Computed values

Within PBE, PZT 50/50 (Pmm2) is found to have an atomic volume of 14.3 Å³ per atom.

Within EAM (force field), Co2 Fe3 Ni1 (Cmmm) (+3% equibiaxial strain in (001)) (remark: doubtful: it relaxed to a cell whose proportions differ from the given one's by over 8%) is found to have an atomic volume of 11.5 Å³ per atom.

Within r2SCAN, Ni2 Pt1 Si4 Zr1 (Pm) is found to have an atomic volume of 14.6 Å³ per atom.

As1 Br1 Pb4 Te2 (P1) (chemically ordered, P1) was studied in LDA, where its atomic volume equals 30.3 Å³ per atom.

Ta2O5 (Pmm2) was studied in SevenNet-0 (machine-learned potential) (remark: doubtful), where its atomic volume equals 12.8 Å³ per atom. When Ta2O5 (Pmmm) is measured, the volume is 12.73 Å³/atom (diffraction).

Within SCAN, antifluorite magnesium stannide is found to have an atomic volume of 25.7 Å³ per atom. When it is measured, the volume is 25.80 Å³/atom (diffraction).

Within PBE+D4, Ga2 Li2 Se1 Te3 (Fmm2) (P = 4.5 GPa) is found to have an atomic volume of 22.0 Å³ per atom.

Within GFN1-xTB (tight binding), tsumoite (bismuth monotelluride) is found to have an atomic volume of 30.9 Å³ per atom. Experimentally, it has a volume of 33.89 Å³/atom (diffraction).

Al1 As1 B1 Sb1 (R3m) was studied in PET-OMAD-S (machine-learned potential), where its atomic volume equals 20.5 Å³ per atom.

Te8 W1 Zr1 (P422) was studied in PBEsol, where its atomic volume equals 28.9 Å³ per atom.

Within PBE, Hf1 Zn1 Zr2 (Fm3̄m) is found to have an atomic volume of 20.4 Å³ per atom.

Within optB88-vdW, Ga2 Ge2 Te5 (Cm) is found to have an atomic volume of 29.8 Å³ per atom.

Within LDA, Ga4 S2 Se1 Te1 (P3m1) (+1.5% equibiaxial strain in (0001)) is found to have an atomic volume of 23.8 Å³ per atom.

Within PBE, zinc-blende SiGe (F4̄3m) (-2.25% equibiaxial strain in (001)) is found to have an atomic volume of 21.4 Å³ per atom.

Within r2SCAN, C5 Nb3 Ta2 (Immm) (under uniaxial strain of +0.75% in the [100] direction) is found to have an atomic volume of 11.3 Å³ per atom.

B1 Ge1 In1 (P6₃/mmc) was studied in PBEsol, where its atomic volume equals 18.3 Å³ per atom.

Ag2 Cu2 O6 Te1 (C2/m) was studied in PBEsol, where its atomic volume equals 13.8 Å³ per atom.

Within PBE, A-type lanthanum oxide is found to have an atomic volume of 16.6 Å³ per atom. When La2O3 (Ia-3) is measured, the volume is 18.62 Å³/atom (diffraction).

Hf2 S6 Zr1 (R3̄) (+1% equibiaxial strain in (0001)) was studied in SevenNet-0+D3(BJ) (machine-learned potential), where its atomic volume equals 21.8 Å³ per atom.

hexagonal close-packed lithium was studied in PBE, where its atomic volume equals 20.2 Å³ per atom. When Li (P63/mmc) is measured, the volume is 21.34 Å³/atom (78 K, diffraction).

Within PBE, MgCdZn2Se4 (Pm) (+0.8% biaxial strain in the (001) plane) is found to have an atomic volume of 26.2 Å³ per atom.

Br2 H1 Na1 Zn1 (Pmmm) (P = 15 GPa) was studied in PBEsol, where its atomic volume equals 15.4 Å³ per atom.

Al2 Ca1 In2 (Imm2) was studied in PBE+D3, where its atomic volume equals 24.5 Å³ per atom.

Cu2 Na1 (Fd3̄m) was studied in PBEsol, where its atomic volume equals 15.0 Å³ per atom.

O4 Si1 Sn1 (Cmmm) (+1.6% equibiaxial strain in (001)) was studied in PBEsol, where its atomic volume equals 10.2 Å³ per atom.

Pt5InP (P4/mmm) (+0.75% biaxial strain in the (001) plane) was studied in MACE-MPA-0 (machine-learned potential), where its atomic volume equals 16.2 Å³ per atom.

C1 In2 S1 V1 (P6̄m2) was studied in BLYP, where its atomic volume equals 21.3 Å³ per atom.

Pb2HfNbO6 (P4/mmm) (at 5 GPa) was studied in PBE, where its atomic volume equals 13.6 Å³ per atom.

Within PBE+D3(BJ), Bi2 S1 (P3̄m1) is found to have an atomic volume of 28.4 Å³ per atom.

Cd5 Mg1 S6 (P31m) (under uniaxial strain of +1% in the [0001] direction) was studied in r2SCAN, where its atomic volume equals 25.0 Å³ per atom.

Within LDA, orthorhombic silicon diselenide (+0.5% equibiaxial strain in (100)) is found to have an atomic volume of 26.5 Å³ per atom. As measured, unstrained SiSe2 (Ibam) has a volume of 28.25 Å³/atom (diffraction).

Within MACE-MPA-0 (machine-learned potential), Ru4PtCu4Al3 (Cm) (+2% biaxial strain in the (001) plane) is found to have an atomic volume of 13.5 Å³ per atom.